| Crystal | Symmetry | Case | measured | Method | Remark | Result |
|---|---|---|---|---|---|---|
| Zr2Si (zirconium silicide) | I4/mcm | Nb(Zr), 1 in 16 | - | PBEsol | - | DOS within ~0.4 eV of EF 0.565 states/eV per atom |
| 8H-CSi | - | - | band gap 2.86 eV (8H, indirect, exciton gap) | vdW-DF-cx | - | theoretical largest eigenvalue gap in the neighborhood of the Fermi level 1.739 eV; theoretical energy gap between occupied and unoccupied states 1.739 eV |
| La2Ni4GeSb3 | P-4m2 | As substituting for Sb (4-fold site), 1 in 12 | - | LDA | - | DOS within ~0.4 eV of EF 0.544 states/eV per atom |
| BrHSZr | R3m | 2D sheet, 1 layer | - | r²SCAN+D3(BJ) | - | cleavage energy Ecl 0.40 J/m^2 |
| intermetallic CoPt2Al4 | C2/m | - | - | HSE06 | - | theoretical band gap Eg 0.00 eV |
| intermetallic NbRuRhAl | - | film, in (110) orientation,, about 8 Å thick, with Ga for the outermost Al | - | HSE06 | - | theoretical band gap Eg 0.00 eV |
| intermetallic Ti6PtSn | Pm-3 | - | - | rev-vdW-DF2 | - | DOS within ~0.4 eV of EF 1.220 states/eV per atom |
| intermetallic VPt3 | - | film, in (001) orientation,, about 9 Å thick ({0001} on the underlying hexagonal axes), with Pd for the outermost Pt | - | PBEsol | - | vacuum work function 5.04 eV |
| VCoAs (vanadium cobalt arsenide) | Pnma | (001) slab, 10.3 Å film | - | LDA | doubtful: it includes the strain energy of another functional's geometry | γ_surf 2.52 J/m^2 |
| CaZnAsH | R-3m | neutral H vacancy, 56-atom cell, from the pure elements | - | HSE06 | doubtful: it includes the strain energy of another functional's geometry | E_form 1.06 eV |
| NbSn2S6 (niobium tin sulfide) | - | Al(Sn) in a sheet, 1 in 8 | - | PBEsol | - | DOS within ~0.4 eV of EF 0.228 states/eV per atom |
| CeNi2Si2 | I4/mmm | neutral Ce-on-Ni antisite, 25-atom cell, from the pure elements | - | PET-OMat-S (machine-learned potential) | - | E_form 3.00 eV |
| CGeSi6Sn4 | P1 | Sb(Sn) (site 2 of 4), 1 in 12 | - | r²SCAN+D3(BJ)-ATM | doubtful: it includes the strain energy of another functional's geometry | substitutional energy 0.53 eV |
| AsO6PbPt | P312 | neutral Vac(O), 27-atom cell, from the pure elements | - | PBEsol | - | E_form 1.91 eV |
| Sr2SnO4 (strontium tin oxide) | P42/ncm | Se(Sn), 1 in 4 | undoped Sr2SnO4 (Cmce): optical gap 4.6 eV (roughly, at an unstated temperature, by optical absorption) | RS-DDH | - | theoretical largest eigenvalue gap in the neighborhood of the Fermi level 3.504 eV; theoretical energy gap between occupied and unoccupied states 3.504 eV |
| zircon-type LuVO4 | I41/amd | - | volume 12.80 Å³/atom (298 K, diffraction) | PBEsol | - | mean atomic volume 12.6 Å³ per atom |